Computed values

When Mo₄WAs₄P (Cm) (+0.8% biaxial strain in the (001) plane) is calculated with PET-MAD-S 1.6 (machine-learned potential), the total energy per atom referenced to zero strain is 2.435 meV atom⁻¹ and the mean in-plane stress σ∥ (positive = tensile) is 3.082 GPa.
When Ti₃HfO₈ (P2/m) (-1% biaxial strain in the (001) plane) is calculated with GFN1-xTB (tight binding), the electron effective mass m* is 1.41 m0.
When FeCo (P-6m2) is calculated with LAK, the V/N is 10.4 Å^3/atom. When FeCo (Pm-3m) is measured, the volume is 11.66 Å³/atom (diffraction).
When Zn₁₁Cd (Pmm2) is calculated with SevenNet-0 (machine-learned potential), the Voigt–Reuss–Hill shear modulus is 5.84 GPa and the aggregate Young's modulus Y (VRH) is 17.02 GPa.
We ran rigid-ion Morse (force field) on SnSi2O6 (C2) (-1.5% uniaxial strain along [100]) (remark: doubtful: it relaxed to a cell whose proportions differ from the given one's by over 8%) and found that its V/N is 14.7 Å^3/atom.
We ran PBEsol on cubic tungsten trioxide (-1.6% biaxial strain in the (111) plane) and found that its calculated smallest valence-to-conduction band gap at the same k-point is 1.557 eV. In experiments on unstrained WO3 (P21/c), the smallest direct gap is 3.5 eV (direct optical gap, photoelectrochemical).
When a sheet of WSe2 is calculated with HSE06, the ionisation energy is 5.49 eV.
When Hf5C2N3 (C2/m) (-3% biaxial strain in the (001) plane) is calculated with MACE-MPA-0 (machine-learned potential), the total energy per atom referenced to zero strain is 43.05 meV atom⁻¹ and the mean in-plane stress σ∥ (positive = tensile) is -20.49 GPa.
When Na₂ClBr (R-3m) is calculated with PBEsol, the Voigt–Reuss–Hill shear modulus is 13.50 GPa, the aggregate Young's modulus Y (VRH) is 34.08 GPa, the c11 is 40.98 GPa, the c12 is 13.71 GPa and the c13 is 17.21 GPa.
We ran SCAN on NiCu3 (Cmmm) and found that its DOS near EF (about ±0.2 eV) is 0.487 states/eV per atom and its mean Fermi velocity ⟨vF⟩ is 5.749 10⁵ m/s.
When AlGaInN₃ (Cm) (-1.2% uniaxial strain along [100]) is calculated with PBE, the total energy per atom referenced to zero strain is 1.368 meV atom⁻¹ and the σ (uniaxial, tension positive) is -2.803 GPa.
When niobium dioxide (I4₁/amd) (-1.5% biaxial strain in the (001) plane) is calculated with PET-OMat-S (machine-learned potential), the total energy per atom referenced to zero strain is 11.64 meV atom⁻¹ and the mean in-plane stress σ∥ (positive = tensile) is -10.49 GPa.